First-principles data

- SrCaYCu2Si2S in #160: DFT (r2SCAN) crystal density 4.22 g/cm^3, energy relative to competing phases 20 meV per atom, E_coh per atom 4.55 eV atom⁻¹, total DOS at the Fermi energy 0.18 per eV per atom
- Zn3SiAs4 in #121: r²SCAN+rVV10, for the best-conducting or the mean polarisation (remark: above a zero of ε1 at 2.03 eV that is too damped to count) energy of the lowest-lying plasmon mode for the most conducting or the mean polarization 16.07 eV
- BaSi7P10 in #1: DFT (r2SCAN) theoretical band gap 1.0 eV
- SrTa2N4 (strontium tantalum nitride) in #173: Meep, on r²SCAN with the gap of HSE06 193 nm extinction ratio as a wire-grid polarizer 50.5 dB, transmittance of the wire-grid polariser at a wavelength of 193 nm 27 %
- intermetallic KTl15Bi4 in #123: r²SCAN+rVV10 net magnetic moment μ 0.0 μB per atom
- 12H AlON polytypoid (Al6O3N4) in #194: r²SCAN, of the electrons alone, at long wavelengths birefringence Δn 0.038, optical index n 1.944
- MgSe (magnesium selenide) in #194: r²SCAN+rVV10 crystal density 4.22 g/cm^3, energy relative to competing phases -716 meV per atom, E_coh per atom 3.73 eV atom⁻¹ [observed: MgSe (phase not stated): cohesive energy 662 kJ/mol (heats of formation); MgSe (rock salt, Fm-3m): density 4.21 g/cm³]
- Li3PbBi3ZnCl16 in #81: r²SCAN+rVV10 bulk modulus K 39 GPa
- Li2Pd4As (lithium palladium arsenide) in #123: DFT (r2SCAN) electrical resistivity of a square nanowire 8 nm wide at 300 K (r2SCAN) 41.7 μΩ·cm
- TaON in Pca21: rev-vdW-DF2 formation energy -2.0 eV atom⁻¹
- BiHgZnBF4 in #5: DFT (r2SCAN) formation energy -1.9 eV atom⁻¹
- SrTi3N4 (strontium titanium nitride) in #166: DFT (r2SCAN) modulus of elasticity in shear 157 GPa, Young's modulus of elasticity 383 GPa
- Rb2ZrAs2 in P-4m2: hybrid DFT (HSE06) theoretical minimum direct band gap 1.53 eV
- CdIn3AsSe4 in #160: r²SCAN+rVV10 bulk modulus K 27 GPa
- Sm6TaO12 (samarium tantalum oxide) in #148: DFT (r2SCAN) (remark: without LO-TO splitting) maximum zone-center phonon frequency (no LO-TO splitting) 743 1/cm
- Zn8Al16O31 (zinc aluminum oxide) in #160: DFT (r2SCAN) net magnetic moment μ 0.0 μB per atom
- intermetallic HfZrOs2 in #123, spin-orbit: if heavy: Ziman's formula (on r²SCAN's electron-phonon coupling, with PBEsol's spin-orbit correction) temperature coefficient of the phonon-limited resistivity at 300 K (r2SCAN, with any spin-orbit correction) 0.368 % per K
- K6MgCl8 (potassium magnesium chloride) in #194: Boltzmann equation in the hybrid HSE06 average fractional linewidth Γ/ω at T = 300 K from the HSE06 phonon BTE 5.96 %
- intermetallic FeCo4Ni in #123: DFT (r2SCAN) crystal density 8.79 g/cm^3, energy relative to competing phases 46 meV per atom, E_coh per atom 4.72 eV atom⁻¹, total DOS at the Fermi energy 0.50 per eV per atom
- Ni2BeSi2 (nickel beryllium silicide) in #164: DFT (PBEsol) modulus of elasticity in shear 101 GPa, Young's modulus of elasticity 256 GPa
- Ta3CN in #160, gap: HSE06, wavelength: 193, period: 100, width: 30, height: 150: PBEsol, with independent particles optical constant n of the film at a wavelength of 193 nm 2.15, extinction coefficient κ of the film at a wavelength of 193 nm 2.04
- intermetallic W3Tc in #225: DFT (r2SCAN) bulk modulus K 321 GPa
- TlYO3 in P-3c1: r²SCAN, of the electrons alone, at long wavelengths birefringence Δn 0.113, optical index n 2.212
- AgIn5S8 in F-43m, temperature: 600, bands: hse06, carriers: holes, doping: 19: AMSET without the carriers' screening of phonons (r²SCAN's bands fitted to HSE06's, with spin-orbit coupling) AMSET hole drift mobility at T = 600 K 2 cm² V⁻¹ s⁻¹, AMSET hole mobility along the second-best axis at 600 K 2 cm² V⁻¹ s⁻¹, ratio of POP to total scattering rate for holes in the pristine crystal at T = 600 K 87 %, Fröhlich scattering rate for holes in the pristine material at 600 K 325.4 per ps, hole mobility at p = 10¹⁹ cm⁻³ and 600 K (AMSET) 2 cm² V⁻¹ s⁻¹, hole conductivity σp from AMSET (10¹⁹ holes/cm³, 600 K) 3 S/cm
- ScTiNbB6 (scandium titanium niobium boride) in #183: DFT (r2SCAN) crystal density 5.06 g/cm^3, energy relative to competing phases 6 meV per atom, E_coh per atom 6.80 eV atom⁻¹, total DOS at the Fermi energy 0.11 per eV per atom
- Be19CrO20 in P42/mmc: r²SCAN+U, with PBEsol+U's ε∞ static relative permittivity 7
- InGaN2 (indium gallium nitride) in #122: hybrid DFT (HSE06) theoretical minimum direct band gap 1.53 eV [observed: In0.5Ga0.5N (alloy, wurtzite, P63mc): band gap 1.75 eV (film, 295 K, optical absorption)]
- Tl3TaS2 in P-6m2: r²SCAN+rVV10 mean atomic volume 24 Å^3/atom
- TlAgZn2As2Se4S2 in #23: hybrid DFT (HSE06) theoretical minimum direct band gap 2.02 eV
- MgGe4S2 in #166, wavelength: 850, thickness: 1500, diameter: 30, bias: 3, gap: HSE06, bands: hse06: AMSET (on HSE06's bands) μe in the photodiode 1282.9 cm² V⁻¹ s⁻¹, hole mobility in the photodiode 554.0 cm² V⁻¹ s⁻¹
- Ca2O (calcium oxide) in #136: DFT (r2SCAN) bulk modulus K 49 GPa
- intermetallic CaTiPd2Bi2 in #122, temperature: 300: Boltzmann equation in PET-MAD, on a structure that the potential relaxed and DFT didn't relative coherence contribution to the lattice thermal conductivity at 300 K (BTE, machine-learned potential) 3.00 %, 4ph share of the total scattering rate of heat-carrying phonons at 300 K (phonon BTE with an ML potential) 8.0 %, thermal-conductivity-weighted median phonon mean free path at 300 K from the BTE with a machine-learning interatomic potential 48.9 nm, BTE-calculated a-axis lattice thermal conductivity κL at T = 300 K using a machine learning potential (MLP) 2.64 W/m·K, phononic thermal conductivity κph parallel to the crystallographic b axis at 300 K from the BTE with a machine learning potential (MLP) 2.64 W/m·K, lattice thermal conductivity along the c axis at 300 K (BTE, MLIP) 2.50 W/m·K